DFT results

Task: estimate the PBEsol result for Hf3Ti2N5 in R-3m (-2.25% biaxial strain in the (0001) plane, other dimensions held).
Answer: density of states within about 0.2 eV of the Fermi level 0.320 states/eV per atom and mean in-plane stress, positive in tension -16.57 GPa

Task: estimate the PBE result for trigonal In₂HfZrSi₂ in P3̄m1 (8 GPa).
Answer: density of states within about 0.2 eV of the Fermi level 0.655 states/eV per atom

Q: What does PW91 give for rhombohedral NaSn₂As₂ in R3̄m?
A: The density of states within about 0.2 eV of the Fermi level is 0.345 states/eV per atom.

Q: What does WC give for Mn₂AlB₂ MAB phase in Cmmm?
A: The density of states within about 0.2 eV of the Fermi level is 0.523 states/eV per atom, the spin polarisation near the Fermi level is 20.70 % and the largest spin moment on one atom is 0.361 μB.
Measurements on it find an ordered moment of 0.71 μB (for Mn, at 1.6 K, by neutron diffraction).

Q: What does PBE give for orthorhombic TiNbSi₄ in F222 (under biaxial strain of -3.6% in the (010) plane, other dimensions fixed)?
A: The density of states within about 0.2 eV of the Fermi level is 0.253 states/eV per atom, the energy relative to the unstrained cell is 63.27 meV/atom and the mean in-plane stress, positive in tension is -21.00 GPa.

Task: estimate the LDA (VWN) result for Cu2GaAl2 in P3m1 (at 8 GPa).
Answer: density of states within about 0.2 eV of the Fermi level 0.269 states/eV per atom

Q: What does LDA give for TaZrSe3Te in P3m1 (on the lattice of TaMoSe3Te)?
A: The density of states within about 0.2 eV of the Fermi level is 0.747 states/eV per atom.

Q: What does RPBE give for SmLa in R-3m (+1.5% uniaxial strain along [1-100])?
A: The density of states within about 0.2 eV of the Fermi level is 4.264 states/eV per atom, the spin polarisation near the Fermi level is 65.37 % and the largest spin moment on one atom is 5.792 μB.

Q: What does rev-vdW-DF2 give for trigonal SnSi₇ in P3m1 (+2% (0001) biaxial strain)?
A: The density of states within about 0.2 eV of the Fermi level is 0.070 states/eV per atom.

Task: estimate the PBE result for hexagonal MoB₂ in P6₃/mmc.
Answer: density of states within about 0.2 eV of the Fermi level 0.213 states/eV per atom

Task: estimate the PBE result for tetragonal Ta₃Ga₂ in P4/mbm (+1% (110) biaxial strain).
Answer: density of states within about 0.2 eV of the Fermi level 0.339 states/eV per atom, energy relative to the unstrained cell 3.313 meV/atom and mean in-plane stress, positive in tension 3.217 GPa

Task: estimate the PW91 result for Ag3Sb in Pm-3m (at 5 GPa).
Answer: density of states within about 0.2 eV of the Fermi level 0.278 states/eV per atom

Q: What does PBE give for Cu3Au-type Ag₃Au (fixed Ag₃In cell)?
A: The density of states within about 0.2 eV of the Fermi level is 0.265 states/eV per atom, the mean Fermi velocity is 10.76 10⁵ m/s, the shear modulus (Hill average) is 20.99 GPa, the Young's modulus (Hill average) is 57.14 GPa, the elastic constant C11 is 85.56 GPa and the elastic constant C12 is 59.81 GPa.

Task: estimate the PBE result for orthorhombic La₂WMoN₆ in Pmm2 ([010] axis strained uniaxially by +1.2%).
Answer: density of states within about 0.2 eV of the Fermi level 0.084 states/eV per atom, energy relative to the unstrained cell 1.002 meV/atom and uniaxial stress, positive in tension 1.867 GPa

Q: What does PBE give for monoclinic CoNi₃Si₄ in Pm (+3% [010] uniaxial strain, lateral dimensions fixed)?
A: The density of states within about 0.2 eV of the Fermi level is 0.305 states/eV per atom and the uniaxial stress, positive in tension is 5.310 GPa.

Task: estimate the PBE result for tetragonal ZrTaCoSi₂ in I4̄m2 (-3% (001) biaxial strain).
Answer: density of states within about 0.2 eV of the Fermi level 0.741 states/eV per atom, spin polarisation near the Fermi level 8.02 %, largest spin moment on one atom 1.099 μB, energy relative to the unstrained cell 24.65 meV/atom and mean in-plane stress, positive in tension -8.336 GPa

Q: What does RPBE give for cubic TiMoCoNi in F4̄3m?
A: The density of states within about 0.2 eV of the Fermi level is 1.365 states/eV per atom and the mean Fermi velocity is 1.875 10⁵ m/s.

Q: What does PBE give for hexagonal Pd₆GeSi₂ in P6̄ (6 GPa)?
A: The density of states within about 0.2 eV of the Fermi level is 0.235 states/eV per atom.

Task: estimate the RPBE result for CrInF5 in Immm.
Answer: density of states within about 0.2 eV of the Fermi level 0.114 states/eV per atom, spin polarisation near the Fermi level 100 % and largest spin moment on one atom 3.738 μB

Task: estimate the r2SCAN result for rhombohedral Pb₅C₃Ge₂ in R3m (3 GPa).
Answer: density of states within about 0.2 eV of the Fermi level 0.279 states/eV per atom

Task: estimate the r2SCAN+SOC result for rhombohedral ZnSnAsSb in R3m (+2% [11̄00] uniaxial strain, lateral dimensions fixed) (remark: doubtful).
Answer: density of states within about 0.2 eV of the Fermi level 0.024 states/eV per atom

Q: What does PBEsol give for In2PBi in R3m?
A: The density of states within about 0.2 eV of the Fermi level is 0.163 states/eV per atom and the mean Fermi velocity is 3.852 10⁵ m/s.

Task: estimate the r2SCAN+rVV10 result for orthorhombic Cd₄S₂SeTe in Pmm2 (4.5 GPa).
Answer: density of states within about 0.2 eV of the Fermi level 0.134 states/eV per atom

Q: What does r2SCAN+rVV10 give for orthorhombic AuTe₂I in Pmma ([010]–[100] shear strain: +3%) (remark: doubtful)?
A: The density of states within about 0.2 eV of the Fermi level is 0.102 states/eV per atom.